{"compound": "cubic YBr3", "space_group": "Pm-3m", "method": "GGA-PBEsol", "V/N [A^3/atom]": 41.8}
{"compound": "monoclinic NbTi2Si2Ge", "space_group": "P2/m", "system": "(001)-plane biaxial strain: +1.5%", "method": "GGA-PBEsol", "V/N [A^3/atom]": 15.4}
{"compound": "monoclinic Cd2V2O7", "space_group": "C2/m", "experiment": "Cd2V2O7 (P-1): volume 12.79 Å³/atom (296 K, diffraction)", "method": "PET-MAD-S 1.6 (machine-learned potential)", "V/N [A^3/atom]": 14.0}
{"compound": "tetragonal SrIn2Ag", "space_group": "P4/mmm", "method": "GGA-PBE", "V/N [A^3/atom]": 26.8}
{"compound": "MgSnS2", "system": "2D slab, εxx = +4%, other strain components zero, x ∥ shortest lattice vector", "method": "r²SCAN", "remark": "doubtful", "harmonic mean of the directional hole effective masses [m0]": 1.270}
{"compound": "tetragonal Ba3In2O6", "space_group": "I4/mmm", "system": "[001] axis strained uniaxially by -2.4%", "experiment": "unstrained Ba3In2O6 (I4/mmm): volume 17.29 Å³/atom (diffraction)", "method": "MACE-MPA-0 (machine-learned potential)", "V/N [A^3/atom]": 17.9}
{"compound": "hexagonal Mn2InGaO5", "space_group": "P63/mmc", "method": "PBE+U", "ΔHf [eV atom⁻¹]": -2.05}
{"compound": "Pb3MgSe4", "space_group": "R-3m", "method": "LAK", "harmonic mean of the directional hole effective masses [m0]": 0.206}
{"compound": "monoclinic Pb2ZrSnO6", "space_group": "Cm", "method": "SevenNet-l3i5 (machine-learned potential)", "remark": "without LO-TO splitting", "highest Γ-point phonon frequency [cm-1]": 658}
{"compound": "rhombohedral Al4HfZrC5", "space_group": "R3m", "system": "(0001)-plane biaxial strain: -3%", "method": "SevenNet-l3i5 (machine-learned potential)", "V/N [A^3/atom]": 11.5}
{"compound": "monoclinic Mg5AgAuZn5", "space_group": "Pm", "system": "(010)-plane biaxial strain: -0.5%", "method": "GGA-PBEsol", "remark": "doubtful: the average over energy may be far from the value at the Fermi level itself, and can even change the other way", "density of states N(E) averaged over approximately EF ± 0.4 eV [states/eV per atom]": 0.330}
{"compound": "monoclinic ordered Sn0.5Ge0.5Se0.25Te0.75", "space_group": "Pm", "method": "LDA", "remark": "doubtful: the gap is so narrow that the bands may be inverted", "effective mass of electrons [m0]": 0.18}
{"compound": "monoclinic Ga4Al4N7P", "space_group": "Cm", "method": "MACE-MPA-0+D3(BJ) (machine-learned potential)", "remark": "without LO-TO splitting", "highest Γ-point phonon frequency [cm-1]": 742}
{"compound": "alpha-quartz SiO2", "space_group": "P3121", "experiment": "bulk modulus 38 GPa (quartz, 300 K)", "method": "GGA-PBEsol", "compression modulus [GPa]": 39}
{"compound": "B2 CaCd", "space_group": "Pm-3m", "method": "CHGNet 0.3.0 (machine-learned potential)", "V/N [A^3/atom]": 28.8}
{"compound": "monoclinic Nb5C2N3", "space_group": "C2/m", "method": "r²SCAN", "Nb-site bond length averaged over the 6 nearest neighbours [Å]": 2.224}